Calculated properties

compound & symmetry & case & functional & remark & result & measured \\
\hline
antifluorite sodium selenide & - & +2% biaxial strain in the (110) plane, other dimensions held & HSE06@PBE & - & theoretical band gap 2.77 eV & - \\
zinc-blende GaP & F-43m & +1% biaxial strain in the (001) plane & r2SCAN meta-GGA & - & effective mass of electrons 0.31 m_0 & unstrained GaP (F-43m): electron mass = 0.254 m_e \\
W$_2$VN$_3$ & P$\bar{6}$m2, no. 187 & - & DFT (PBEsol) & without LO-TO splitting & highest optical phonon frequency at Γ 573 1/cm & - \\
alpha-tin & - & - & PET-OMAD-S (machine-learned potential) & - & longitudinal sound velocity v$_l$ (polycrystalline) 3.424 km/s; aggregate shear-wave velocity V$_S$ 1.805 km/s; Debye temperature (elastic) 184.0 K & Debye temperature = 210 K (gray); Sn (I41/amd): longitudinal speed of sound = 3.32 km/s (polycrystal, 295 K), transverse speed of sound = 1.67 km/s (293 K, isotropic solid) \\
NiAl2 & P-3m1 & - & DFT (PBE) & - & theoretical band gap 0.00 eV & - \\
MgGeN2 & R3m & +1.2% biaxial strain in the (0001) plane & DFT (PBE) & - & energy difference ΔE with respect to the unstrained lattice 3.099 meV per atom; mean in-plane stress (negative in compression) 3.549 GPa & - \\
AlN (aluminum nitride) & - & -1% biaxial strain in the (0001) plane & DFT (PBEsol) & - & elastic tensor component C$_{33}$ 386.4 GPa; elastic tensor component C$_{44}$ 106.8 GPa; energy difference ΔE with respect to the unstrained lattice 3.085 meV per atom; mean in-plane stress (negative in compression) -4.716 GPa; ν$_{VRH}$ 0.263; longitudinal sound velocity v$_l$ (polycrystalline) 10.66 km/s & unstrained AlN (P63mc): C33 = 389 GPa, C44 = 125 GPa, Poisson's ratio = 0.24 (ceramic), longitudinal speed of sound = 10.72 km/s (typical polycrystalline ceramic, density 3.23 g/cm3) \\
In$_2$GaN$_3$ & P$\bar{3}$m1, no. 164 & on the lattice of Sc2GaN3 & GW (G₀W₀@PBE) & - & theoretical band gap 1.69 eV & - \\